Computed values

## SrSi2O5 (space group P-1)
DFT-HSE06 results
computed band gap: 6.74 eV

## Cu3Si (space group P63/mmc)
DFT-r2SCAN results
magnetic moment: 0.00 μB/atom

## W$_{5}$Al (space group Cmmm, no. 65)
DFT-r2SCAN results
formation energy: 0.04 eV/atom

## Cu(CO)(HSO4) (space group #14)
DFT-HSE06 results
computed least direct gap: 5.24 eV

## PbSnO$_{4}$ (space group Cmmm, no. 65)
DFT-HSE06 results
volume: 12.9 Å³/atom

## HfZrSb (space group Pnma), (210) surface
DFT-r2SCAN results
work function: 3.98 eV

## Bi3SbTe6 (space group P21/m)
the study of doping limits (r²SCAN+rVV10, against HSE06's band edges) results
p-type doping limit above the valence-band top: 0.12 eV

## HoCo2Si2 (space group I4/mmm)
DFT-r2SCAN results
density: 7.90 g/cm³
energy above competing phases: -95 meV/atom
states at Fermi level: 0.42 per eV per atom

## Zn2TiO4 (space group Imma)
DFT-r2SCAN results
volume: 10.8 Å³/atom
observed: Zn2TiO4 (P4322): volume = 10.81 Å³/atom (diffraction)

## CaV3O8 (space group C2/m)
DFT-r2SCAN results
computed band gap: 0.41 eV

## Y2Zn5Si (space group P21/m)
r²SCAN+rVV10 results
bulk modulus: 86 GPa

## Na$_{2}$Zn$_{11}$Mo$_{12}$O$_{48}$ (space group P1, no. 1), V$_{\mathrm{Zn}}^{0}$ defect, Zn-rich limit
r²SCAN+U results
formation energy: 6.52 eV

## YSc$_{2}$Mg$_{2}$ (space group Cmcm, no. 63)
DFT-r2SCAN results
remark: the magnetic order is undecided
largest atomic moment: 0.29 μB
magnetisation: 0.12 T
size of the spin polarisation at Fermi level: 6 %
lead of parallel spins over the best other order: 0.0 meV per magnetic atom

## CaLaFeVO$_{6}$ (space group Pc, no. 7), share: 10
HSE06 with 10% exact exchange results
band gap by HSE06 with 10% exact exchange: 0.00 eV

## Zr$_{2}$TiO$_{6}$ (space group P4$_{2}$/mnm, no. 136), Pr$_{\mathrm{Zr}}$ defect
the study of a defect (r²SCAN, against HSE06's band edges, with one trapped carrier's self-interaction removed) results
defect's formation energy in mid-gap, under the growth that favours it: 1.37 eV

## TbTi4N6 (space group Cmcm)
DFT-PBEsol results
volume: 10.3 Å³/atom

## In$_{2}$SbSe (space group P4/mmm, no. 123), face: (0 0 1)
DFT-r2SCAN results
mean surface energy of the equilibrium shape: 0.30 J/m²
share of the equilibrium shape on its main form of face: 70 %
flatness of the equilibrium shape: 1
elongation of the equilibrium shape: 1.32
formation energy of a 5 nm particle: -0.284 eV per atom
share of the equilibrium shape on {001}: 21.3 %

## Fe$_{3}$Zn (space group Cmmm, no. 65)
DFT-r2SCAN results
formation energy: 0.00 eV/atom

## GdCo2 (space group Fd-3m)
DFT-r2SCAN results
density: 9.74 g/cm³
energy above competing phases: 8 meV/atom
cohesive energy: 4.57 eV/atom
states at Fermi level: 1.01 per eV per atom
observed: density = 9.6 g/cm³

## La2Ni3Ir (space group R-3m)
DFT-r2SCAN results
shear modulus: 35 GPa
Young's modulus: 97 GPa

## MgCdSi$_{2}$As$_{4}$ (space group I$\bar{4}$, no. 82)
DFT-HSE06 results
computed least direct gap: 1.87 eV

## In$_{2}$AlN$_{3}$ (space group Cmc2$_{1}$, no. 36), vanadium atom occupying an In lattice site
r²SCAN, against HSE06's band edges results
defect's deepest level, from the nearer band edge: 0.56 eV

## (0 1 0) PdTe$_{7}$Se$_{32}$ surface (space group P1, no. 1)
r²SCAN+rVV10 results
remark: perhaps lowered by a distortion
surface energy: 0.23 J/m2

## (11$\bar{2}$0) MgHfO$_{3}$ surface (space group R3c, no. 161)
band alignment (HSE06, as a correction to r²SCAN+rVV10) results
remark: about 0.4 eV less on a face of like energy
limiting barrier from rutile TiO2 by HSE06: 0.07 eV
barrier for holes from rutile TiO2 by HSE06: 0.07 eV

## (0 1 1) SrRh$_{2}$O$_{4}$ surface (space group Pmmn, no. 59)
DFT-r2SCAN results
surface energy: 1.54 J/m2

## Cu$_{2}$GaAlSe$_{2}$S$_{2}$ (space group C2, no. 5)
DFT-r2SCAN results
volume: 20.0 Å³/atom

## HfZrO$_{4}$ (space group P$\bar{4}$m2, no. 115), Co$_{\mathrm{i}}$ defect
r²SCAN, against HSE06's band edges results
defect's donor level, below the conduction-band bottom: 1.08 eV
defect's acceptor level, above the valence-band top: 5.28 eV
defect's deepest level, from the nearer band edge: 2.81 eV

## perovskite DyVO$_{3}$
r²SCAN+U results
volume: 11.2 Å³/atom

## CsLuCdSe$_{3}$ (space group Cmcm, no. 63), V$_{\mathrm{Se}}^{0}$ defect, Se-rich limit
r²SCAN+rVV10 results
formation energy: 2.56 eV

## Y2O2Te (space group I4/mmm)
r²SCAN+rVV10 results
magnetic moment: 0.00 μB/atom

## Ag$_{2}$CdSnSeS$_{3}$ (space group Cm, no. 8)
DFT-r2SCAN results
volume: 25.4 Å³/atom

## BaIrGa3 (space group Imma)
DFT-r2SCAN results
density: 8.06 g/cm³
energy above competing phases: 0 meV/atom
cohesive energy: 4.12 eV/atom
states at Fermi level: 0.27 per eV per atom